W2CoPtP2 (space group Pmn21), -1% biaxial strain in the (001) plane by DFT (PBE) → DOS within ~0.4 eV of EF 0.618 states/eV per atom, energy difference ΔE with respect to the unstrained lattice 3.419 meV atom⁻¹, mean in-plane stress σ∥ (positive = tensile) -3.948 GPa
wurtzite-derived beta-CuGaO2, (100) biaxial strain, ε = -1.5% by DFT (PBE) → calculated band gap Eg 0.23 eV [measured: unstrained CuGaO2 (Pna21): band gap 1.47 eV (powder, diffuse reflectance absorption edge)]
trigonal LiSbCl2I2 (space group P3m1), at 3 GPa by DFT-LDA → DOS within ~0.2 eV of EF 0.585 states/eV per atom
rhombohedral In2GaAlO6 (space group R3) by DFT (PBE) (remark: doubtful: it includes the strain energy of another functional's geometry) → E_f -1.87 eV/atom
NbCu (space group P-6m2) by DFT-LDA → E_f 0.26 eV/atom
cubic LiRh2As (space group Fm-3m), at 6 GPa by DFT (PBEsol) → DOS within ~0.2 eV of EF 0.518 states/eV per atom, mean Fermi speed 3.047 10⁵ m/s
monoclinic W2Mo2Ge3Si5 (space group Pm) by DFT (PBEsol) → E_f -0.36 eV/atom
tetragonal LaSiGeNbO8 (space group I-4m2) by DFT-LDA → calculated direct band gap 2.733 eV
rhombohedral MoSTe (space group R3m), under uniaxial strain of +2% in the [1-100] direction, other dimensions fixed by PET-OMat-S+D3(BJ) (machine-learned potential) → energy difference ΔE with respect to the unstrained lattice 4.463 meV atom⁻¹, uniaxial stress σ (positive in tension) 3.638 GPa
tetragonal Ca3Cu2O4Cl2 (space group I4/mmm), (001) biaxial strain, ε = +0.5% by TPSS (remark: doubtful) → DOS within ~0.4 eV of EF 0.148 states/eV per atom
MoGeSi (space group I4mm), +2.4% biaxial strain in the (001) plane by RPBE → volume 15.4 Å³/atom
orthorhombic Ba2YGaTe5 (space group Cmc2_1), uniaxial strain ε = -1.2% along [001] by DFT-LDA → longest Ga bond length in the first coordination shell 2.706 Å, mean strain normal to the load axis 0.453 %
cubic LiAlPtSn (space group F-43m) by DFT-LDA → volume 15.6 Å³/atom
orthorhombic Ru2AsS (space group Pmm2) by DFT-LDA → DOS within ~0.2 eV of EF 0.510 states/eV per atom, mean Fermi speed 3.582 10⁵ m/s
rhombohedral InGaAl2O6 (space group R3), (0001) biaxial strain, ε = +2.4% by DFT (PBE) → εzz (z normal to the (0001) plane) -1.484 %
Ba3Sn2 (space group P43212), -1.5% uniaxial strain along [001] by r2SCAN meta-GGA → volume 39.9 Å³/atom
monoclinic Nb6C5 (space group C2/m) by optB88-vdW → calculated band gap Eg 0.00 eV [measured: Nb6C5 (phase not stated): band gap 0 eV (a metal, no gap)]
SnGeSi2O8 (space group P1), -0.5% biaxial strain in the (001) plane by DFT-LDA → volume 13.6 Å³/atom
monoclinic NbReGe2Si2 (space group Cm), (001) biaxial strain, ε = -0.5% by DFT (PBEsol) → volume 14.3 Å³/atom
LiSbS3 (space group R3c) by PET-MAD-S 1.6 (machine-learned potential) → E_f -0.45 eV/atom
orthorhombic BaSrTi2O6 (space group Pmm2), under uniaxial strain of +2.25% in the [100] direction, other dimensions fixed by DFT (PBEsol) → energy difference ΔE with respect to the unstrained lattice 5.397 meV atom⁻¹, uniaxial stress σ (positive in tension) 6.379 GPa
WVO4 (space group P2/c) by MACE-MPA-0 (machine-learned potential) → volume 11.4 Å³/atom
orthorhombic ScPb2NbO6 (space group Pmm2) by DFT (PBE) (remark: without LO-TO splitting) → highest Γ-point phonon frequency 747 cm⁻¹
trigonal SnSiGe2 (space group P3m1) by DFT (PBEsol) → a 4.101 Å, c-axis length 20.36 Å, volumetric mass density 4.906 g/cm3, average nearest-neighbor distance ⟨dNN⟩ 2.476 Å, d_min(Sn–first shell) 2.572 Å, longest Sn bond length in the first coordination shell 2.651 Å